Computed values

formula & symmetry & system & functional & remark & result & observed \\
\hline
LiIn & R-3m, No. 166 & - & r2SCAN & doubtful & Fermi-surface average of vF 8.855 10⁵ m/s & - \\
8H-zinc sulphide & P6₃mc, No. 186 & P63mc starting geometry (form 1) & PBE & without LO-TO splitting & ω_max(Γ) 327 1/cm & ZnS (F-43m): highest zone-centre phonon 276.9 cm⁻¹ (inelastic neutron scattering at room temperature) \\
ordered In₀.₅AlGa₀.₅S₃ & R3, No. 146 & +1.2% (11-20) biaxial strain & LDA & - & εzz (z normal to the (11-20) plane) -0.965 % & - \\
ordered LaMg₁.₅Cd₂.₅ & Amm2, No. 38 & - & PBEsol & - & ΔEf -0.18 eV/atom & - \\
Pb₃Hf₂SnO₉ & Cm, No. 8 & - & r2SCAN & - & crystallographic density Dx 9.754 g/cm³; avg. NN distance rNN 2.113 angstrom; unit cell dimension a 10.18 angstrom; unit cell dimension b 5.817 angstrom; c 7.135 angstrom; lattice angle β of the conventional cell 90.48 deg & - \\
InPbS & R-3m, No. 166 & - & LDA & - & volume 27.1 Å³/atom & - \\
indium bismuthide & P4/nmm, No. 129 & - & LDA & doubtful: the k-mesh, or the interpolation on it, may be too coarse & Fermi-surface average of vF 6.214 10⁵ m/s & - \\
lithium fluoride & - & -0.5% strain applied along the [001] axis & GW (G₀W₀@PBE) & - & calculated band-gap energy 13.31 eV & unstrained LiF (Fm-3m): band gap 13.6 eV (direct, at zone centre) \\